Computed values

- cubic Mg2Si, +3% uniaxial strain along [001]: PET-OMat-S (machine-learned potential) strain energy per atom 6.638 meV/atom, stress along the uniaxial loading direction (positive for tension) 3.119 GPa
- alpha-Sc: PBE cell volume per atom 24.7 Å^3/atom [observed: volume = 24.97 Å³/atom (diffraction)]